First-principles data

Formula & Symmetry & System & Functional & Remark & Result & observed \\
\hline
In4BAs3Sb2 & Cm & - & HSEsol & - & volume 26.4 Å³ per atom & - \\
YGa₂Si₂ & C2/m, No. 12 & - & vdW-DF3-opt2 & - & density of states within about 0.2 eV of the Fermi level 0.442 states/eV per atom & - \\
ZnO & F4̄3m, No. 216 & -0.8% uniaxial deformation along [110] & CHGNet 0.3.0 (machine-learned potential) & without LO-TO splitting & top optical phonon 348 cm⁻¹ & ZnO (P63mc): highest zone-centre phonon 552 cm⁻¹ (the silent B1 mode, at 10 K, by inelastic neutron scattering, on a single crystal) \\
RuNiCuAl3 & Amm2 & - & MACE-MPA-0 (machine-learned potential) & without LO-TO splitting & top optical phonon 351 cm⁻¹ & - \\
LaFe₂Si₂ & I4/mmm, No. 139 & - & HISS & - & density of states within about 0.2 eV of the Fermi level 0.248 states/eV per atom & - \\
MgHgGe₂As₄ & I4̄, No. 82 & +1.2% uniaxial deformation along [001] & r2SCAN meta-GGA & - & energy relative to the unstrained cell 0.527 meV/atom; uniaxial stress, positive in tension 0.573 GPa & - \\
InGa₃P₃As & Amm2, No. 38 & +0.5% uniaxial deformation along [001] & MACE-MPA-0+D3(BJ) (machine-learned potential) & without LO-TO splitting & top optical phonon 361 cm⁻¹ & - \\
Zr₂Ir₂BiSb & P4̄m2, No. 115 & - & HSE06 hybrid DFT & without LO-TO splitting & top optical phonon 232 cm⁻¹ & - \\
SrAuGa3 & I4mm & - & GGA-PBEsol & - & resistivity times mean free path, ρλ (in the basal plane) 11.63 10⁻¹⁶ Ω m²; resistivity times mean free path, ρλ (along c) 16.85 10⁻¹⁶ Ω m²; Poisson's ratio (Hill average) 0.301; longitudinal speed of sound in a polycrystal 3.747 km/s; transverse speed of sound in a polycrystal 2.000 km/s; elastic Debye temperature 242.4 K & - \\
Sr₃Ag₂Mg₂P₄ & P3̄m1, No. 164 & (101̄0) biaxial strain, ε = -1% & CAM-B3LYP & - & calculated band gap 3.32 eV & - \\
orthorhombic NiGe & Pnma, No. 62 & - & GGA-PBEsol & - & volume 13.1 Å³ per atom & volume 13.40 Å³/atom (diffraction) \\
SrMg2P2O8 & R-3 & on the lattice of BaMg2P2O8 & r2SCAN+D4 & without LO-TO splitting & top optical phonon 1167 cm⁻¹ & - \\